Simulation summary

cubic Fe4CoRh3 in Im-3m / r²SCAN / shear modulus 82 GPa / Young's modulus 217 GPa
Al2Te3 in P3m1 / a learned potential, on a structure that the potential relaxed and DFT didn't / volume by a learned potential, on a structure that it relaxed and DFT didn't 28.86 Å³ per atom / formation energy by a learned potential, on a structure that it relaxed and DFT didn't -0.534 eV per atom / energy above rivals by a learned potential, on a structure that it relaxed and DFT didn't 34 meV per atom [experimental value: Al2Te3 (phase not stated): formation enthalpy -78 kcal/mol, or -0.676 eV/atom (298 K, combustion microbomb calorimetry)]
tetragonal KAl3Si in I4mm / r²SCAN / energy of formation -0.03 eV per atom
monoclinic NiIn2O5 in P2_1/c / r2SCAN+U / density 6.62 g/cm³ / energy above competing phases 231 meV/atom
orthorhombic LaNi2Rh5B2 in Cmmm, (010) face / GGA-PBEsol / work function 2.90 eV
Cr2TiGeSe6 in Fdd2 / r²SCAN / volume 22.0 Å³ per atom
orthorhombic Mn2TiO6 in Pmn2_1 / r²SCAN / energy of formation -2.41 eV per atom
rhombohedral Li2Sn3S4 in R-3m / r2SCAN+rVV10 / volume 21.7 Å³ per atom
rhombohedral EuNi3N3 in R-3 / r²SCAN (remark: the magnetic order is undecided) / net moment 0.52 μB per atom
Mg2WSe5 in P1 / r2SCAN+rVV10 / energy of formation -0.92 eV per atom
Fe2Ga2Te5 in Pmmn / r2SCAN+rVV10 / density 5.72 g/cm³ / energy above competing phases 114 meV/atom / cohesive energy 3.30 eV/atom / states at Fermi level 0.22 per eV per atom
MnPd3Au5 in Imm2 / r²SCAN / density 15.35 g/cm³ / energy above competing phases 10 meV/atom / cohesive energy 3.83 eV/atom / states at Fermi level 0.31 per eV per atom
rhombohedral TiNbC2 in R-3m / r2SCAN+DMFT at 600 K with a fixed double counting, paramagnetic / paramagnet's gap by DMFT 0.0 eV / mass enhancement by DMFT 1.06 / largest instantaneous local moment along one axis by DMFT 1.63 μB / paramagnet's largest lasting local moment along one axis by DMFT 0.06 μB
orthorhombic Mg3Mn2N4 in Pnma / r²SCAN / density 4.22 g/cm³ / energy above competing phases 70 meV/atom / cohesive energy 4.18 eV/atom
cubic Co4B6O13 in I-43m / r2SCAN+U / energy to give off O2 5.82 eV per molecule / mass that the first step gives off as O2 7.9 %
BaSnNbN3 in Pna21 / r²SCAN / energy of formation -0.90 eV per atom
monoclinic Al2Si2O7 in C2/m / HSE / theoretical band gap 7.30 eV
orthorhombic Gd2Zn2O5 in Pnma / r²SCAN / largest atomic moment 6.84 μB / magnetisation 0.00 T / lead of parallel spins over the best other order -2 meV per magnetic atom
trigonal Li2Fe2Os2O9 in P-3c1 / r²SCAN / shear modulus 77 GPa / Young's modulus 200 GPa
tetragonal B26C in P-42m / SCAN / energy of formation 0.16 eV per atom
triclinic BiMn3O6 in P-1 / r²SCAN / shear modulus 56 GPa / Young's modulus 150 GPa
rhombohedral Mn2Cu3Ga in R-3m, (12-32) face / r²SCAN / work function 4.28 eV
Zr4Sb2O11 in Cc, no spin / r²SCAN / volume 12.9 Å³ per atom
Y2V3Ni in C2 / r²SCAN / bulk modulus 76 GPa
Ba4CoO4S in P3m1 / r²SCAN / bulk modulus 65 GPa
tetragonal WFePt2 in I4/mmm / r²SCAN / energy above competing phases 94 meV/atom
cubic MnSb2 in Pa-3 / r²SCAN / largest atomic moment 3.59 μB / magnetisation 0.49 T / size of the spin polarisation at Fermi level 31 % / lead of parallel spins over the best other order 22.7 meV per magnetic atom [experimental value: MnSb2 (Pnnm): ordered moment 2.7 μB (for Mn, 4 K, powder neutron diffraction)]
tetragonal Fe4CoNiPd2Al8 in P4/mmm / r2SCAN+rVV10 / largest atomic moment 2.04 μB / magnetisation 0.15 T / size of the spin polarisation at Fermi level 4 % / lead of parallel spins over the best other order -69 meV per magnetic atom
trigonal Ir3Si2 in P-3m1 / r²SCAN / density 14.89 g/cm³ / cohesive energy 6.82 eV/atom / states at Fermi level 0.196 per eV per atom [experimental value: Ir3Si2 (hexagonal, P63/mmc): density 15.22 g/cm³]
Ta5BN2 in R-3m / r²SCAN / shear modulus 124.8 GPa / Young's modulus 327 GPa
orthorhombic MnFeSi in Pnma / r²SCAN / largest atomic moment 3.14 μB / magnetisation 1.60 T / size of the spin polarisation at Fermi level 42 % / lead of parallel spins over the best other order 129 meV per magnetic atom
orthorhombic IrAsO5 in P2_12_12 / r2SCAN+rVV10 (remark: the magnetic order is undecided) / net moment 0.04 μB per atom